Computed values

Calculations on LaZnSi [P-6m2, #187] (+3% biaxial strain parallel to (0001), zero out-of-plane strain) with LDA yield a lowest q = 0 optical phonon frequency ν_opt (minus sign if imaginary) of 101.0 cm^-1.
With LDA+SOC, we obtain for quaternary Heusler MnCoNiSn a magnetic moment of 1.16 μB/atom. In experiments on MnCoNiSn (F-43m), the saturation moment per atom is 1.2 μB (5 K, magnetisation isotherm to 50 kOe).
With MACE-MPA-0 (machine-learned potential), we obtain for Al₃BN₂P₂ [P3m1, #156] a lowest q = 0 optical phonon frequency ν_opt (minus sign if imaginary) of 96.83 cm^-1.
With SevenNet-0 (machine-learned potential), we obtain for TaMoPt6 [P-6m2] a cell volume per atom of 15.8 Å³ per atom.
Calculations on NbIrTiAl [F-43m] (on the lattice of NbIrCuAl) with HSE06 yield a DOS within ~0.2 eV of E_F of 0.085 states/eV per atom, a spin polarization near E_F of 57.26 % and a maximum atom-resolved spin moment of 1.775 μ_B.
Calculations on Ga₄NP₂As [P-4m2, #115] with HSE06 yield a theoretical band gap of 1.10 eV.
Calculations on 1T-NbSe₂ [P-3m1, #164] with rVV10 yield a DOS within ~0.2 eV of E_F of 0.647 states/eV per atom and an average band velocity magnitude at E_F of 4.281 10⁵ m/s.
With PBEsol, we obtain for CoB [Cmcm, #63] a formation energy of -0.46 eV per atom.
With r2SCAN, we obtain for LaPtSb [F-43m, #216] a cell volume per atom of 26.6 Å³ per atom.
With HSE06, we obtain for Ti₂MoAl₂ [Amm2, #38] a DOS within ~0.2 eV of E_F of 0.539 states/eV per atom.
With MACE-MPA-0+D3(BJ) (machine-learned potential), we obtain for NaBa₂SbO [P4/mmm, #123] a cell volume per atom of 28.3 Å³ per atom.
Calculations on Sb2CrO2Te3 [I4/mmm] with r2SCAN yield a lowest q = 0 optical phonon frequency ν_opt (minus sign if imaginary) of -88.49 cm^-1.
Calculations on K2H2S [I4/mmm] with HSE06 yield a formation energy of -0.67 eV per atom.
With PBEsol, we obtain for NaZnSeH [R-3m, #166] ((11-20) biaxial strain, ε = +0.75%) a cell volume per atom of 18.2 Å³ per atom.
With PBEsol, we obtain for Ta₂CrMn₂Co [C2/m, #12] a cell volume per atom of 12.7 Å³ per atom.
Calculations on Heusler Co₂MnSb (at 1.5 gigapascals) with r2SCAN yield a DOS within ~0.2 eV of E_F of 0.193 states/eV per atom, an average band velocity magnitude at E_F of 8.278 10⁵ m/s, a spin polarization near E_F of 99.88 % and a maximum atom-resolved spin moment of 3.658 μ_B.
Calculations on PdSO4 [C2/c] with HSE06 yield a theoretical direct band gap of 3.223 eV.
With PET-OMat-S (machine-learned potential), we obtain for YRuCu [Imma, #74] ((001) biaxial strain, ε = -1%) a cell volume per atom of 17.1 Å³ per atom.
Calculations on MnNi₇ [Fm-3m, #225] ((001) biaxial strain, ε = -1.5%) with r2SCAN (remark: without LO-TO splitting) yield a top zone-centre optical mode of 330 cm^-1.
Calculations on MgZrIrIn [F-43m, #216] (+3% strain along the [110] axis, no transverse cell relaxation) with MS2 yield an E_strain of 11.33 meV/atom and a uniaxial stress (+ tensile, − compressive) of 6.631 GPa.
Calculations on ScPdCuGe2 [I-4m2] (-3.6% biaxial strain in the (001) plane) with r2SCAN yield a lowest q = 0 optical phonon frequency ν_opt (minus sign if imaginary) of 91.82 cm^-1.
With PBEsol, we obtain for CaCuZn₂ [R3m, #160] (remark: without LO-TO splitting) a top zone-centre optical mode of 226 cm^-1.
Calculations on In4Se3S3 [Cm] with PET-MAD-S 1.6+D3(BJ) (machine-learned potential) yield a highest Γ-point phonon frequency of the simulation cell of 300.0 cm^-1 and a mixing energy relative to In₂S₃ and In₂Se₃ in the Cm structure of 5.521 meV/atom.
With r2SCAN, we obtain for Zn₂Al [C2/m, #12] a DOS within ~0.2 eV of E_F of 0.293 states/eV per atom.
With MACE-MPA-0 (machine-learned potential), we obtain for CuPS3 [P42/mnm] (at 4 GPa) a cell volume per atom of 19.0 Å³ per atom.
With LDA, we obtain for PtAgCu2 [P2/m] a DOS within ~0.2 eV of E_F of 0.333 states/eV per atom and an average band velocity magnitude at E_F of 7.431 10⁵ m/s.
Calculations on RbBeCl₃ [Cmc2₁, #36] with LDA yield a directionally averaged hole effective mass (harmonic mean) of 2.194 m_0.
With LDA, we obtain for Ba₂NiCd [R3m, #160] a formation energy of -0.10 eV per atom.
With vdW-DF2, we obtain for CaY₂S₃O [Cm, #8] a lowest q = 0 optical phonon frequency ν_opt (minus sign if imaginary) of 85.25 cm^-1.
With BLYP, we obtain for KNaZn₂As₂ [P-3m1, #164] a theoretical band gap of 0.40 eV.
Calculations on V₉Ti₂Re [Cmmm, #65] ((010) biaxial strain, ε = +1%) with LDA yield a DOS within ~0.4 eV of E_F of 1.510 states/eV per atom.
With PET-MAD-S 1.6 (machine-learned potential), we obtain for Ac4AsPH4Br2 [C2/m] a cell volume per atom of 22.7 Å³ per atom.